We ran PET-MAD-S 1.6 (machine-learned potential) on Pb2MgF6 in P-3m1 and found that its volume is 15.1 Å³ per atom.

When Ba₂ZrHfO₆ in #123 (initial space group P4/mmm) is calculated with MACE-MPA-0 (machine-learned potential), the volume is 15.1 Å³ per atom.

We ran LDA on In₂GaAlO₆ in #187 ((11-20) in-plane biaxial strain of -2%) and found that its volume is 10.8 Å³ per atom.

When TaW in #65 (uniaxial strain ε = -2.25% along [001]) is calculated with PBEsol, the volume is 16.4 Å³ per atom.

We ran GFN1-xTB (tight binding) on ZnPb₄Se₅ in #119 (remark: doubtful: it relaxed to a cell whose proportions differ from the given one's by over 8%) and found that its volume is 34.3 Å³ per atom.

When ordered Sn₀.₁Ge₀.₉ in #44 ((100) in-plane biaxial strain of -2%) is calculated with r2SCAN, the volume is 23.2 Å³ per atom.

We ran PBE on Ba2TiNbO6 in P4/mmm and found that its volume is 13.6 Å³ per atom.

When AgPAsI in #25 is calculated with PBEsol, the volume is 22.7 Å³ per atom.

We ran PBE+D3(BJ) on BiSb₂Te₃ in #156 and found that its volume is 32.0 Å³ per atom.

When TiO2(B) in C2/m is calculated with LDA, the volume is 11.5 Å³ per atom. As measured, TiO2 (P42/mnm) has a volume of 10.38 Å³/atom (diffraction).

We ran PBE on Sr₂TiRuO₆ in #87 ((100) in-plane biaxial strain of +1%) and found that its volume is 12.4 Å³ per atom.

When TiSO5 in Pnma (-0.8% biaxial strain in the (001) plane) is calculated with PBEsol, the volume is 13.6 Å³ per atom. When unstrained TiSO5 (Pnma) is measured, the volume is 12.95 Å³/atom (298 K, diffraction).

When rock-salt titanium(III) nitride in #225 ((001) in-plane biaxial strain of -3%) is calculated with revPBE, the volume is 9.3 Å³ per atom. Measurements on unstrained TiN (Fm-3m) find a volume of 9.49 Å³/atom (diffraction).

We ran r2SCAN on CsGa7 in R-3m (+2% uniaxial strain along [0001]) and found that its volume is 23.3 Å³ per atom. Measurements on unstrained CsGa7 (R-3m) find a volume of 22.97 Å³/atom (diffraction).

When HfWMo2N4 in P2/m (+1.5% biaxial strain in the (100) plane) is calculated with PBE, the volume is 10.8 Å³ per atom.

When LuIn₃ in #221 ((001) in-plane biaxial strain of -3.6%) is calculated with CHGNet 0.3.0 (machine-learned potential), the volume is 24.3 Å³ per atom. As measured, unstrained LuIn3 (Pm-3m) has a volume of 23.59 Å³/atom (diffraction).